Calculated properties

With GGA-PBE, we obtain for MgGeO3 (space group I4/mcm) (at 2.5 GPa) a unit-cell edge length a of 5.156 Å, a c lattice constant of 7.365 Å, a density of 4.917 g cm⁻³, an average nearest-neighbor distance ⟨d_NN⟩ of 1.946 Å, a shortest bond length from Mg to its first coordination sphere of 2.225 Å and a longest Mg–neighbour distance in the first coordination sphere of 2.225 Å. In the lab, MgGeO3 (ilmenite, R-3) at ambient pressure shows a density of 4.97 g/cm³. With r2SCAN+D3(BJ), we obtain for hexagonal Mo3S8Ta (space group P-6m2, No. 187) a unit-cell edge length a of 3.209 Å, a c lattice constant of 24.54 Å, a density of 5.502 g cm⁻³ and an average nearest-neighbor distance ⟨d_NN⟩ of 2.417 Å. With r²SCAN, we obtain for lautite (AsCuS) (space group Pnma, No. 62) ((001) in-plane biaxial strain of +2%) a unit-cell edge length a of 11.57 Å, a b of 3.845 Å, a c lattice constant of 5.286 Å, a density of 4.819 g cm⁻³, an average nearest-neighbor distance ⟨d_NN⟩ of 2.281 Å and a shortest bond length from Cu to its first coordination sphere of 2.291 Å. As measured, AsCuS (Pnma) has a = 11.347, b = 3.753, c = 5.453 Å (298 K, diffraction, on the paper's own axes). As measured, unstrained AsCuS (lautite, Pna21) has a density of 4.9 g/cm³. With GGA-PBE, we obtain for DyMn2CuAl2 (space group Pmma) a unit-cell edge length a of 7.794 Å, a b of 3.991 Å and a c lattice constant of 6.612 Å. Calculations on tetragonal CaO6SrTi2 (space group P4/mmm, No. 123) (at 12 GPa) with DFT-LDA yield a unit-cell edge length a of 3.766 Å, a c lattice constant of 7.528 Å, a density of 4.967 g cm⁻³, an average nearest-neighbor distance ⟨d_NN⟩ of 2.032 Å and a mean bond length between the Ti site and its 6 nearest neighbours of 1.883 Å. Calculations on rhombohedral CaCdF2I2 (space group R-3m, No. 166) with GGA-PBE yield a unit-cell edge length a of 5.926 Å, a c lattice constant of 21.17 Å, a density of 3.438 g cm⁻³ and an average nearest-neighbor distance ⟨d_NN⟩ of 2.369 Å. Calculations on monoclinic GeHg4S6 (space group Cc, No. 9) ((001) in-plane biaxial strain of +1.5%) with GGA-PBE yield a unit-cell edge length a of 12.88 Å, a b of 7.457 Å, a c lattice constant of 12.60 Å, a density of 6.244 g cm⁻³, an average nearest-neighbor distance ⟨d_NN⟩ of 2.416 Å and a shortest bond length from Ge to its first coordination sphere of 2.218 Å. In the lab, unstrained GeHg4S6 (low-temperature monoclinic, Cc) shows a density of 6.9 g/cm³. With GGA-PBEsol, we obtain for rhombohedral Al3As3Ga2P2 (space group R3m, No. 160) a unit-cell edge length a of 3.951 Å, a c lattice constant of 48.36 Å, a density of 3.863 g cm⁻³, an average nearest-neighbor distance ⟨d_NN⟩ of 2.404 Å, a shortest bond length from As to its first coordination sphere of 2.430 Å and a longest As–neighbour distance in the first coordination sphere of 2.457 Å. With GGA-PBE, we obtain for orthorhombic ordered Sc0.625In0.375N (space group Pmm2, No. 25) (uniaxial [010] strain of +1.6%) a unit-cell edge length a of 3.247 Å, a b of 9.342 Å, a c lattice constant of 6.432 Å, a density of 5.799 g cm⁻³, an average nearest-neighbor distance ⟨d_NN⟩ of 2.259 Å and a shortest bond length from N to its first coordination sphere of 2.211 Å. With GGA-PBE, we obtain for CsBe2BO3F2 (space group R32) a unit-cell edge length a of 4.493 Å, a c lattice constant of 21.88 Å, a density of 3.226 g cm⁻³ and an average nearest-neighbor distance ⟨d_NN⟩ of 1.640 Å. Experimentally, it has a = 4.457, c = 21.31 Å (293 K, diffraction). Calculations on monoclinic InLi4O6V (space group Cm, No. 8) ((001) in-plane biaxial strain of -1%) with GGA-PBEsol yield a unit-cell edge length a of 5.537 Å, a b of 9.835 Å, a c lattice constant of 5.024 Å, a density of 3.514 g cm⁻³, an average nearest-neighbor distance ⟨d_NN⟩ of 1.803 Å and a shortest bond length from O to its first coordination sphere of 1.695 Å. With DFT-LDA, we obtain for monoclinic Co2CuGaO4 (space group C2/m, No. 12) ((100) in-plane biaxial strain of +0.8%) a unit-cell edge length a of 11.66 Å, a b of 2.795 Å, a c lattice constant of 4.859 Å, a density of 6.666 g cm⁻³, an average nearest-neighbor distance ⟨d_NN⟩ of 1.886 Å and a shortest bond length from Co to its first coordination sphere of 1.861 Å. Calculations on ScCu2InO4 (space group P-3m1) (-2% uniaxial strain along [1-100]) with GGA-PBE yield a unit-cell edge length a of 3.257 Å, a c lattice constant of 11.63 Å, a density of 5.383 g cm⁻³, an average nearest-neighbor distance ⟨d_NN⟩ of 1.923 Å, a shortest bond length from Sc to its first coordination sphere of 2.129 Å and a longest Sc–neighbour distance in the first coordination sphere of 2.153 Å. Calculations on monoclinic O6RuSnSr2 (space group C2/m, No. 12) (uniaxial [100] strain of +1%) with GGA-PBEsol yield a unit-cell edge length a of 9.820 Å, a b of 5.593 Å, a c lattice constant of 5.713 Å, a density of 6.407 g cm⁻³, an average nearest-neighbor distance ⟨d_NN⟩ of 2.096 Å and a shortest bond length from Sn to its first coordination sphere of 2.063 Å. Calculations on monoclinic C6Mo3Ta2W (space group Cm, No. 8) with GGA-PBE yield a unit-cell edge length a of 9.923 Å, a b of 4.395 Å, a c lattice constant of 6.219 Å, a density of 11.69 g cm⁻³, an average nearest-neighbor distance ⟨d_NN⟩ of 2.160 Å and a conventional unit cell angle β of 108.4 deg. With GGA-PBE, we obtain for orthorhombic Co6Ga6Y (space group Immm, No. 71) a unit-cell edge length a of 5.051 Å, a b of 8.186 Å and a c lattice constant of 8.622 Å. Calculations on Si2GeN4 (space group P1) with GGA-PBEsol yield a unit-cell edge length a of 5.736 Å, a b of 7.898 Å, a c lattice constant of 7.932 Å, a density of 3.939 g cm⁻³, an average nearest-neighbor distance ⟨d_NN⟩ of 1.747 Å and a shortest bond length from N to its first coordination sphere of 1.707 Å. With GGA-PBE, we obtain for Hf2Ni2Sn (space group P4/mbm) (-0.5% uniaxial strain along [001]) a unit-cell edge length a of 7.094 Å, a c lattice constant of 3.371 Å, a density of 11.61 g cm⁻³, an average nearest-neighbor distance ⟨d_NN⟩ of 2.643 Å, a shortest bond length from Ni to its first coordination sphere of 2.523 Å and a longest Ni–neighbour distance in the first coordination sphere of 2.801 Å. Calculations on monoclinic ordered SnSe1.25S0.75 (space group Cm, No. 8) (uniaxial [100] strain of -0.5%) with GGA-PBE yield a unit-cell edge length a of 13.21 Å, a b of 7.615 Å, a c lattice constant of 7.791 Å, a density of 5.007 g cm⁻³, an average nearest-neighbor distance ⟨d_NN⟩ of 2.666 Å and a shortest bond length from Sn to its first coordination sphere of 2.613 Å. With GGA-PBE, we obtain for Sr2TiRuO6 (space group P4/mmm) (at 4 GPa) a unit-cell edge length a of 3.899 Å, a c lattice constant of 7.878 Å, a density of 5.825 g cm⁻³, an average nearest-neighbor distance ⟨d_NN⟩ of 2.105 Å, a shortest bond length from Sr to its first coordination sphere of 2.745 Å and a longest Sr–neighbour distance in the first coordination sphere of 2.798 Å. Calculations on hexagonal C2MoSi (space group P6_3mc, No. 186) with GGA-PBEsol yield a unit-cell edge length a of 3.090 Å, a c lattice constant of 11.11 Å, a density of 5.353 g cm⁻³ and an average nearest-neighbor distance ⟨d_NN⟩ of 1.924 Å. With GGA-PBE, we obtain for tetragonal Ba2HgO4Zn (space group P4/mmm, No. 123) a unit-cell edge length a of 4.049 Å, a c lattice constant of 9.439 Å, a density of 6.489 g cm⁻³, an average nearest-neighbor distance ⟨d_NN⟩ of 2.196 Å, a shortest bond length from Hg to its first coordination sphere of 2.013 Å and a longest Hg–neighbour distance in the first coordination sphere of 2.013 Å. With GGA-PBE, we obtain for a two-dimensional structure of BiSSbTe2 a unit-cell edge length a of 4.251 Å, an average nearest-neighbor distance ⟨d_NN⟩ of 2.951 Å and a vertical distance between the top and bottom atoms of 7.230 Å. Calculations on orthorhombic HfLaNO2 (space group I2_12_12_1, No. 24) with r²SCAN yield a unit-cell edge length a of 5.856 Å, a b of 5.864 Å, a c lattice constant of 8.103 Å, a density of 8.675 g cm⁻³, an average nearest-neighbor distance ⟨d_NN⟩ of 2.175 Å and a shortest bond length from N to its first coordination sphere of 2.069 Å.